compound	space group	case	functional	remark	result	expt.
V4O7 (tetravanadium heptoxide)	P-1, #2	-	BEEF-vdW	-	E_f -2.35 eV/atom	formation enthalpy = -631 kcal/mol (298 K)
KOH	P21/c	-	DFT-PBEsol	-	a-axis lattice constant 5.478 Å; b-axis lattice constant 3.940 Å; c-axis length 7.844 Å; angle β between lattice vectors a and c 111.08 degrees	a = 5.947 Å (77 K, neutron powder diffraction, on the paper's own axes)
rhombohedral CsGeBr3	R3m	-	rVV10	-	atomic volume 35.3 Å³ per atom	-
LaIr3	R-3m	-	BLYP	-	E_f -0.65 eV/atom	-
NaBa4Sb3O12	Im-3m, #229	-	r2SCAN+rVV10	-	a-axis lattice constant 8.267 Å	a = 8.278 Å (298 K, diffraction)
chalcopyrite-type zinc silicon phosphide	-	-	PBE0	-	optical dielectric constant 8.68	electronic permittivity = 9.68 (along c, 300 K, infrared reflectivity)
GaN (gallium nitride)	-	-	B3LYP	-	calculated smallest direct gap 3.39 eV	band gap = 3.4 eV (bulk)
tetragonal bismuth oxide bromide	P4/nmm, #129	structure from r2SCAN with the rVV10 vdW correction	G0W0 from PBE	-	calculated E_g 3.35 eV	band gap = 2.7 eV (matlockite, approximate value)
monoclinic sodium antimony disulfide	C2/c, #15	-	r2SCAN0	-	atomic volume 24.3 Å³ per atom	NaSbS2 (P-1): volume = 23.95 Å³/atom (diffraction)
RuB2-type osmium diboride	-	-	r2SCANh	-	isotropic modulus of rigidity 185 GPa; Young's modulus of a randomly oriented polycrystal 468 GPa; Poisson's ratio of a randomly oriented polycrystal 0.266; C11 596 GPa; C12 180 GPa; C13 131 GPa	Young's modulus = 410 GPa
diaspore (aluminium oxyhydroxide)	Pnma, #62	-	BLYP	-	bulk modulus 130 GPa	bulk modulus = 145.3 GPa (ultrasonics by Haussühl)
tetragonal TlInSe2	I4/mcm	-	optB86b-vdW	-	atomic volume 28.0 Å³ per atom	volume = 27.77 Å³/atom (diffraction)
palmierite-type barium orthovanadate	-	-	PBE+U	-	a-axis lattice constant 5.862 Å; c-axis length 21.393 Å	a = 5.762, c = 21.29 Å (Sr3(PO4)2 type, single crystal, X-ray diffraction)
layered perovskite Sr2RuO4	I4/mmm	-	HSE06+D3	-	a-axis lattice constant 3.842 Å; c-axis length 12.577 Å	a = 3.864, c = 12.716 Å (diffraction)
A15 Cr3Ga	-	-	optB86b-vdW	-	net magnetic moment μ 0.00 μB per atom	-
NaCl-type potassium iodide	-	-	B3LYP	-	highest zone-center phonon frequency with LO-TO splitting 125 cm-1; ω_LO(Γ) 125 cm-1	zone-centre LO phonon = 139 cm⁻¹ (cubic)
La4FeSb2Se10	Pbcm, #57	-	DFT-r2SCAN	in its own antiferromagnetic order	net magnetic moment μ 0.00 μB per atom	-
marcasite-type ruthenium diarsenide	Pnnm, #58	-	revPBE	-	E_f -0.33 eV/atom	-
D024 TiPd3	P63/mmc	-	r2SCAN0	-	E_f -0.76 eV/atom	formation enthalpy = -260 kJ/mol (powder, direct synthesis calorimetry)
Gd2O3 (gadolinia)	Ia-3, #206	-	optB86b-vdW	-	a-axis lattice constant 10.790 Å	a = 10.813 Å
Be	P63/mmc	-	RPBE	-	bulk modulus 119 GPa	bulk modulus = 115 GPa (hcp, powder, 300 K, X-ray diffraction under compression)
cubic perovskite calcium zirconate	-	-	PBE+D3	-	calculated smallest direct gap 3.65 eV	-
Heusler Rh2CuSn	Fm-3m	-	rev-vdW-DF2	-	E_f -0.33 eV/atom	-
Heusler Ni2VGa	-	-	r2SCAN+D4	-	μ_spin(Ni) 0.00 Bohr magnetons; μ_spin(V) 0.00 Bohr magnetons	-